Computed values

According to HSE06 hybrid DFT, bismuth cadmium oxide (Bi₂CdO₆) (P3̄1m) has a theoretical VBM–CBM gap of 1.35 eV.
According to r2SCAN+rVV10, Li11Ta3O12F2 (C2/m) has a cell volume per atom of 8.7 Å³/atom.
At the r2SCAN with spin-orbit coupling level, rubidium scandium telluride (RbScTe₂) (R3̄m) shows a r2SCAN spin splitting at the valence band maximum of 0.000 meV, an αR (VBM, r2SCAN) of 0.00 eV Å, a CB-edge spin splitting Δc from r2SCAN of 0.000 meV, a Rashba parameter at the conduction band minimum (r2SCAN) of 0.00 eV Å and a valley splitting at the valence band maximum (r2SCAN) of 0.000 meV.
According to r2SCAN meta-GGA, cubic SrF2 (Fm-3m) has a cell volume per atom of 16.2 Å³/atom. When it is measured, the volume is 15.54 Å³/atom (diffraction).
According to r2SCAN+rVV10, lead gold bromide (Pb₂AuBr₅) (P2₁/c) has an enthalpy of formation of -0.76 eV atom⁻¹.
At the HSE06 hybrid DFT level, LiSbO₂ (C2/c) shows a theoretical VBM–CBM gap of 2.77 eV.
According to VASP (PBEsol with hybrid band edges), Cu₂O grown at 780 °C (anion share 0.5) with N at a doping level of 10^15 cm⁻³ has a log10 of the number of compensating elementary charges per cm³ of 18.71.
At the HSE06 hybrid DFT level, Pr₂OSe₂ (P2₁/c) (remark: 4f levels left out) shows a theoretical VBM–CBM gap of 2.90 eV.
According to r2SCAN+rVV10, CaPtF6 (P-31c) has a net magnetization of 0.00 Bohr magnetons per atom.
At the r2SCAN meta-GGA level, scheelite-type thulium vanadate shows a cell volume per atom of 11.3 Å³/atom. As measured, TmVO4 (I41/amd) has a volume of 12.66 Å³/atom (diffraction).
At the r2SCAN meta-GGA level, a hP12-tungsten diboride(101̄0) slab (P6₃/mmc) shows a work function Φ of 5.14 eV.
At the VASP (PBE) with frozen cores level, W-4Os (ε_glide = −1%) (remark: counted from the easy core) shows an energy of the hard-core configuration of 139 meV per b.
According to r2SCAN meta-GGA, cadmium chromate (CdCrO₄) (Cmcm) has a net magnetization of 0.00 Bohr magnetons per atom.
According to r2SCAN meta-GGA, uranium platinum carbide (U₂PtC₂) (I4/mmm) has a net magnetization of 0.65 Bohr magnetons per atom.
According to HSE06 hybrid DFT, CaSiP₂ (I4̄2d) has a theoretical smallest direct gap of 2.26 eV.
According to VASP (PBEsol), GaAs, doped with 10^18.96 cm⁻³ Zn, grown at 750 °C with anion share 0.45 has a log10 p (cm^-3) of 18.96, an acceptor ionization energy of 0.0212 eV, a log10 of the number of compensating elementary charges per cm³ of 12.99 and a chemical-potential supersaturation of -0.695 eV.